Relaxed structures from a DFT study of Sn on Te's site in As2Te3 (C2/m)

They can include metastable forms and reference structures, such as a clean host or a free molecule. Learned potentials proposed many of the starting structures, and made any amorphous part.

A periodic cell (20 As and 30 Te atoms), relaxed in DD-RSH-CAM:
50
Lattice="-0.8559 0 9.9521 7.3066 -10.0542 0.0239 7.3066 10.0542 0.0239" pbc="T T T"
Te 5.377 -6.03 0.312
Te 5.393 -2.02 0.287
Te 5.392 2.019 0.285
Te 5.382 6.031 0.31
Te 12.675 0.001 0.358
As 10.177 -4.016 1.432
As 2.879 -2.022 1.388
As 10.148 0.001 1.422
As 2.876 2.017 1.384
As 10.171 4.018 1.43
Te 7.587 -4.048 2.827
Te 7.557 -0.002 2.786
Te 7.58 4.046 2.825
Te 7.615 8.043 2.85
Te 7.618 -8.045 2.852
Te 3.8 -4.046 3.353
Te 11.027 -2 3.378
Te 3.805 -0.004 3.356
Te 11.022 2.001 3.378
Te 3.809 4.043 3.358
As 8.678 -6.044 4.322
As 8.581 -2.012 4.282
As 1.373 -0.003 4.296
As 8.576 2.009 4.279
As 8.671 6.041 4.319
As 5.069 -1.999 5.646
As 5.065 2.002 5.641
As 5.097 -6.044 5.676
As 12.431 0.001 5.738
As 5.084 6.043 5.666
Te 9.952 -4.01 6.633
Te 2.632 -2.019 6.594
Te 9.975 0 6.626
Te 2.631 2.017 6.594
Te 9.96 4.01 6.631
Te 6.136 -4.02 7.126
Te 6.147 0 7.101
Te 6.132 4.022 7.116
Te 6.155 -8.034 7.173
Te 6.15 8.028 7.162
As 3.552 -4.042 8.533
As 3.553 4.039 8.533
As 10.866 -2.003 8.602
As 3.606 -0.001 8.586
As 10.863 2.002 8.603
Te 8.355 -6.034 9.678
Te 8.352 -2.019 9.672
Te 1.081 -0.001 9.66
Te 8.348 2.014 9.668
Te 8.352 6.032 9.674

A periodic cell (20 As, 1 Sn and 29 Te atoms, charge -2), relaxed in HSE06:
50
Lattice="-0.8559 0 9.9521 7.3066 -10.0542 0.0239 7.3066 10.0542 0.0239" pbc="T T T"
Te 5.455 -6.028 0.359
Te 5.268 -1.968 0.352
Te 5.269 1.975 0.351
Te 5.456 6.035 0.359
Te 12.894 0.004 0.471
As 2.635 -1.963 1.226
As 2.634 1.966 1.232
As 10.333 0.004 1.321
As 10.247 -3.839 1.364
As 10.246 3.85 1.363
Te 7.446 0.004 2.643
Te 7.505 -3.98 2.779
Te 7.503 3.987 2.778
Te 7.579 -7.975 2.946
Te 7.577 7.984 2.945
Te 10.91 -1.936 3.403
Te 3.789 0 3.446
Te 10.909 1.944 3.401
Te 3.764 -4.085 3.568
Te 3.765 4.079 3.566
As 8.434 -1.925 4.186
As 8.433 1.934 4.185
As 8.56 -5.888 4.325
As 1.337 -0.004 4.312
As 8.562 5.89 4.327
As 4.885 -5.705 5.471
As 4.875 5.7 5.458
As 5.049 -1.869 5.61
As 5.05 1.874 5.614
As 12.953 0.006 5.962
Te 10.428 0.003 6.608
Te 2.625 -2 6.67
Te 2.624 2.005 6.672
Te 9.977 -3.936 6.755
Te 9.977 3.941 6.756
Te 6.071 -3.938 7.079
Te 6.16 0.001 7.112
Te 6.069 3.945 7.076
Te 6.404 -7.939 7.332
Te 6.407 7.953 7.331
As 3.225 0.005 8.432
As 11.182 -2.04 8.49
As 11.174 2.048 8.492
As 3.634 -3.927 8.677
As 3.633 3.934 8.677
Sn 0.676 0.005 9.529
Te 8.506 -2.005 9.573
Te 8.504 2.01 9.572
Te 8.34 -6.026 9.694
Te 8.338 6.031 9.686
